rev-vdW-DF2 run on 1T-TaSe₂ (space group P3̄m1), uniaxially strained by -2% along [11̄00] finished: minimum optical phonon frequency ω_min at the Γ point (imaginary modes negative) = 147.5 cm-1
DFT-HSE06 run on In₂AlAs₃ (space group Cm), using the In₂AlSb₃ cell parameters finished: D(E) averaged from about 0.2 eV below to about 0.2 eV above EF = 0.247 states/eV per atom
r2SCAN50 run on LiI₂ (space group P1̄) finished: computed lowest direct bandgap = 4.404 eV
DFT-PBEsol run on Sc₆SiGeC₂ (space group Fm3̄m), (001)-plane biaxial strain: +1.6% finished: computed energy gap = 0.0 eV
DFT-r2SCAN run on Sr₂PbSnO₆ (space group P2₁/c), pressurized to 4 GPa (remark: without LO-TO splitting) finished: top zone-centre optical mode = 704 cm-1
HSE12s run on SnPtS2Te2 (space group P2/m), -3.6% uniaxial strain along [100] finished: computed lowest direct bandgap = 0.409 eV
optB88-vdW run on Ac₃LuO₆ (space group Cm) (remark: doubtful: it includes the strain energy of another functional's geometry) finished: Ac₂O₃–Lu₂O₃ mixing energy (P3̄m1 endmembers as reference) = 49.45 meV atom⁻¹
DFT-HSE06 run on Ti₃TaRu₄ (space group P4/mmm) finished: computed energy gap = 0.0 eV
CHGNet 0.3.0+D3(BJ) (machine-learned potential) run on MgBe₂SeS₂ (space group Cc) (remark: without LO-TO splitting) finished: top zone-centre optical mode = 499 cm-1
DFT-HSE06 run on Ti2NbMg (space group P4/mmm) (remark: doubtful: it includes the strain energy of another functional's geometry) finished: formation energy = 0.1 eV atom⁻¹
DFT-r2SCAN run on W2CSi (space group Pmc21) finished: computed energy gap = 0.0 eV
DFT-PBEsol run on GdCuO2 (space group P63/mmc), at 3 GPa finished: net magnetic moment μ = 1.8 μB/atom
DFT-HSE06 run on Mn3AgAs (space group P-4m2) (remark: doubtful: it relaxed to a cell whose proportions differ from the given one's by over 8%) finished: D(E) averaged from about 0.4 eV below to about 0.4 eV above EF = 0.339 states/eV per atom, maximum site-projected spin moment = 4.602 μ_B
DFT-PBEsol run on 6H-Ba₃SrTa₂O₉ finished: mean atomic volume = 16 Å³ per atom; vs experimental value: volume 16.35 Å³/atom (diffraction)
DFT-PBEsol run on Cs₂K₂ZnAs₂ (space group R3̄m) finished: minimum optical phonon frequency ω_min at the Γ point (imaginary modes negative) = 33.89 cm-1
DFT-PBEsol run on Rh₂Ni₄AlGe₅ (space group I4/mmm) finished: D(E) averaged from about 0.4 eV below to about 0.4 eV above EF = 0.564 states/eV per atom, shear modulus (VRH average) = 26.02 GPa, E_Hill = 74.36 GPa, c11 = 221.2 GPa, c12 = 141.0 GPa, c13 = 157.0 GPa
DFT (LDA) run on Li₂AuCl (space group Fm3̄m) finished: formation energy = -0.8 eV atom⁻¹
PET-OMat-S (machine-learned potential) run on BaCu₂O₄ (space group I4₁/a) finished: c44 = 30.40 GPa, polycrystalline Poisson's ratio ν (Hill average) = 0.362, isotropic aggregate VP = 5.059 km s⁻¹, polycrystalline transverse sound velocity = 2.350 km s⁻¹, Debye temperature from elastic constants = 328.8 K
DFT-r2SCAN run on TiZrSnC (space group P6₃mc), using the ScZrSnC cell parameters finished: nearest-neighbor distance averaged over all atoms = 2.469 Å, mean Ti-site bond distance (CN = 3) = 2.218 Å
DFT-HSE06 run on MoSi2-type Au2Al (space group I4/mmm), +1% biaxial strain in the (001) plane finished: computed energy gap = 0.0 eV; vs experimental value: unstrained Au2Al (phase not stated): band gap 0 eV (metallic, no gap)
DFT-PBEsol run on GeSi₂ (space group I4₁/amd), +2.4% biaxial strain in (001), no Poisson relaxation finished: computed energy gap = 0.2 eV
DFT-PBEsol run on WRh5 (space group P-62m) finished: minimum optical phonon frequency ω_min at the Γ point (imaginary modes negative) = 144.4 cm-1, 300 K lattice-scattering resistivity in the basal plane = 18.50 uOhm cm, c-axis ρe-ph at 300 K = 11.67 uOhm cm, electron-phonon interaction constant lambda = 0.345, electronic mean free path at T = 300 K = 5.947 nm
DFT-PBEsol run on BeCdSi2As4 (space group I-4) (remark: without LO-TO splitting) finished: top zone-centre optical mode = 478 cm-1
r2SCAN+rVV10+SOC run on Li₂SnI₆ (space group R3̄) finished: mean atomic volume = 34 Å³ per atom